Simulation summary

* Ba<sub>2</sub>CO<sub>4</sub> (Pnma): DFT-r2SCAN self-trapping energy for holes 0.77 eV, single-particle level of the hole polaron measured from the VBM 2.05 eV
* SrCaCuO<sub>2</sub>I<sub>2</sub> (Cmcm): r2SCAN+U+rVV10 bulk modulus 38 GPa
* La<sub>2</sub>Si<sub>2</sub>O<sub>7</sub> (C2/m): a learned potential, on a structure that the potential relaxed and DFT didn't equilibrium volume V<sub>0</sub> from ML force field relaxation only (no DFT relaxation) 14.53 Å3/atom, formation energy from a machine-learning potential on its own relaxed structure without DFT relaxation -3.554 eV per atom, ML-potential decomposition energy (negative if stable, structure relaxed by the potential and not by DFT) 73 meV per atom; vs lab value: La2Si2O7 (P-1): volume 13.17 Å³/atom (diffraction)
* CaNi (Cmcm): DFT-r2SCAN crystal density 3.76 g/cc, formation energy with respect to competing phases 47 meV per atom, cohesive energy (E<sub>coh</sub>) 3.43 eV per atom, DOS at the Fermi level 0.50 per eV per atom
* Sc<sub>4</sub>Zr<sub>9</sub>S<sub>24</sub> (0001) (P-3m1): r2SCAN+rVV10 surface formation energy 0.9 J m-2
* MgScTa2N4 (P-3m1), (10-12) surface: DFT-r2SCAN surface formation energy 2.3 J m-2
* Ta<sub>2</sub>SiTe<sub>4</sub> (P2<sub>1</sub>/c): DFT-HSE06 calculated min. direct gap 0.68 eV, calculated electronic band gap E<sub>g</sub> with SOC included 0.20 eV
* SrCa<sub>2</sub>O<sub>3</sub> (P-3m1): DFT-HSE06 calculated min. direct gap 5.22 eV, calculated electronic band gap E<sub>g</sub> with SOC included 4.89 eV
* Bi<sub>2</sub>Si<sub>4</sub>O<sub>11</sub> (P2/c): DFT-r2SCAN cell volume per atom 16 Å3/atom
* Na2Si7As6 (C2/m): r2SCAN+rVV10 rigidity modulus 16 GPa, Young modulus 42 GPa
* Tl4Sr8PdNb11O39F (P4): r2SCANh calculated bandgap energy 2.4 eV
* Ca<sub>3</sub>DyS<sub>4</sub> (Pmmm): DFT-r2SCAN (remark: 4f moments left out) net spin moment 0.0 μB/atom
* Nd<sub>2</sub>O<sub>2</sub>(CO<sub>3</sub>) (Cmcm): DFT-r2SCAN E<sub>form</sub> -3.0 eV per atom
* YAgTe<sub>2</sub> (101) (P-42<sub>1</sub>m): r2SCAN+rVV10 surface formation energy 0.6 J m-2
* LiMgN (Pnma): DFT-HSE06 calculated bandgap energy 3.5 eV; vs lab value: LiMgN (alloy, Fm-3m): band gap 3.2 eV (photoacoustic spectroscopy)
* CuVO<sub>3</sub> (P-1): r2SCAN+U cell volume per atom 11 Å3/atom